GW (G0W0@PBEsol) gives hexagonal WO3 in P6/mmm (shear strain of +1.12% between the [1-100] and [0001] directions) a calculated E_gap of 1.35 eV. In experiments on WO3 (hexagonal, P6/mmm), the band gap is 2.74 eV (nanostructure, UV-vis diffuse reflectance).

v2-sregTM gives BAl3PSb3 in R3m a calculated E_gap of 0.00 eV.

HSE06+D3 gives HgCl in I4/mmm a V/N of 28.8 Å³/atom. When it is measured, the volume is 27.35 Å³/atom (diffraction).

AM05 predicts that vacancy-ordered double perovskite SnRb2Cl6 has a B0 of 9 GPa.

DFT-PBEsol gives Cr6FeCoB4 in Amm2 (-0.8% biaxial strain in the (001) plane) a V/N of 8.8 Å³/atom.

DFT-PBEsol predicts that HfGa2BaO6 in R-3 has an average electron effective mass of 0.40 mₑ.

GW (G0W0@r2SCAN) predicts that Zn2Cd2Se3Te in C2 (ε_biax = +1% in the (001) plane) has a calculated minimum direct energy gap of 1.640 eV.

DFT-PBEsol predicts that LiSb3O4Cl2 in Amm2 has a V/N of 16.2 Å³/atom.